Calculated properties

r2SCAN gives Tl2LiMnH6 in P-3m1 a total magnetic moment per atom of 0.20 μ_B/atom.

PBEsol gives a (112̄0) slab of Pd₂YSi in No. 194 (10.6 Å film) an E_vac − EF of 4.07 eV.

HSE06 predicts that a substitutional Lu impurity (Lu_V) in vanadium (V) in No. 229 (1 in 32) has a substitution energy E_sub of 1.94 eV.

r2SCAN+D3(BJ) predicts that Ti substituting for Nb (site 1 of 2) in HfNb3C4 in Cmmm (1 in 12) has a density of states within about 0.4 eV of the Fermi energy of 0.312 states/eV per atom.

PET-OMAD-S (machine-learned potential) predicts that the (010) surface of Hg4ZnSe4Te in Imm2 (8.7 Å film) has a surface energy γ of 0.20 J m-2.

PBEsol gives a neutral missing I atom (v_I) (5-fold site) in SnLi₂I₄ in No. 2 (35-atom cell) an average outward breathing displacement of the defect's nearest neighbours of -0.038 Å and a maximum displacement of a host atom from its unrelaxed position of 0.476 Å.

PBEsol predicts that a (112̄0) slab of Rh₃Mn₂Ge in No. 164 (8.5 Å film) has a total magnetic moment per atom of 1.39 μ_B/atom.

HSE03 gives the (110) surface of Al2SiSe in I-42d (10.1 Å film) a computed bandgap of 0.96 eV.

r2SCAN gives a (001) slab of Mo₆Nb₅Ta in No. 71 (13.5 Å film) an E_vac − EF of 4.54 eV.

HSE06 gives a neutral missing Rb atom (Va_Rb) (7-fold site) in VLiRb₂O₄ in No. 36 (32-atom cell) a computed maximum bandgap in the neighbourhood of the Fermi energy of 4.821 eV, a computed HOMO-LUMO energy gap ΔEHL of 0.031 eV, a net spin magnetization integrated over the cell of 1 μB and a highest spin magnetic moment among all atomic sites of 0.205 μB. In the lab, undoped VLiRb2O4 (orthorhombic Cmc21) shows a band gap of 3.8 eV (powder, UV-vis-NIR diffuse reflectance).

PET-OMat-S (machine-learned potential) gives Y₃LuAs₂SbBi in No. 6 a shear modulus (VRH average) of 37.12 GPa, a Young's modulus (Voigt–Reuss–Hill average) of 93.42 GPa, a highest zone-center phonon frequency of the computed cell of 179.7 cm-1, an alloy formation enthalpy from the P2/m parent compounds Lu₄As₂SbBi and Y₄As₂SbBi of 2.095 meV per atom, a Voigt-Reuss-Hill Poisson ratio ν_VRH of 0.258 and a polycrystalline P-wave velocity of 4.027 km s⁻¹.

r2SCAN predicts that neutral interstitial N (Nᵢ) in Sn₅InNi₃ in No. 191 (27-atom cell, from the pure elements) has a ΔEf of 1.11 eV.

PBEsol predicts that Pb substituting for Al (site 1 of 2) in MnAl3 in I4/mmm (1 in 27) has a net spin magnetization integrated over the cell of 16.45 μB and a highest spin magnetic moment among all atomic sites of 1.993 μB.

r2SCAN gives AgScTe₂ in No. 164 a cell length a of 4.213 Å, a cell length c of 6.901 Å, a mass density of 6.387 g cm⁻³, an average nearest-neighbour interatomic distance of 2.968 Å and an average distance d_avg from Te to the 6 nearest atoms of 2.982 Å.

PBEsol predicts that Pb substituting for Ti in Ti2VO5 in C2/c (1 in 8) (remark: doubtful: it relaxed to a cell whose proportions differ from the given one's by over 8%) has a computed HOMO-LUMO energy gap ΔEHL of 0.000 eV.

TM gives Ti2MoIr3Si3 in Amm2 (remark: doubtful: it includes the strain energy of another functional's geometry) an E_form of -0.89 eV/atom.